First-principles data

CaMg2Zn9 (C2/m) was studied in HSEsol, where its calculated band gap equals 0.0 eV.
a (110)-oriented MnCo3Al4 surface (P4/mmm) (4.0 Å film) was studied in PBEsol, where its calculated band gap equals 0.0 eV.
Measurements on bulk MgCu2 (Fd-3m) find a band gap of 0 eV (metallic, no gap). a (10-10)-oriented MgCu2 surface (P63/mmc) (4.3 Å film) was studied in r2SCAN+D3(BJ)-ATM, where its calculated band gap equals 0.0 eV.
Measurements on bulk CaC12 (simple cubic) find a band gap of 0 eV (a metal, no gap). A two-dimensional (2D) nanosheet of CaC12 (P6/mmm) (3 layers) was studied in HSE12s, where its calculated band gap equals 0.0 eV.
Within HSE06, a (100)-oriented CSi7 surface (C2/m) (11.2 Å film) is found to have a calculated band gap of 0.0 eV.
a (100)-oriented Ta3Mo surface (C2/m) (13.8 Å film) was studied in HSE06, where its calculated band gap equals 0.0 eV.
a (010)-oriented Ru2Si surface (Pnma) (6.0 Å film) was studied in HSE06, where its calculated band gap equals 0.0 eV.
a (001)-oriented GeSi5 surface (P2/c) (16.4 Å film, hydrogen-capped) was studied in sX-LDA (remark: doubtful: the cell's symmetry or starting geometry may have kept it from a lower structure), where its calculated band gap equals 1.1 eV.
Measurements on bulk TlHgCl3 (Pnma) find a band gap of 2.74 eV (single crystal, 292 K, optical absorption edge). The (010) surface of TlHgCl3 (Pnma) (4.3 Å film) was studied in HISS, where its calculated band gap equals 4.7 eV.
GaSn2Bi (I-42d) was studied in r2SCAN, where its calculated band gap equals 0.0 eV.
a (110)-oriented ThNiPb surface (F-43m) (7.0 Å film) was studied in r2SCAN, where its calculated band gap equals 0.0 eV.
The (11-20) surface of FeCo3Ni2 (P3m1) (6.1 Å film) was studied in HSE06, where its calculated band gap equals 0.0 eV.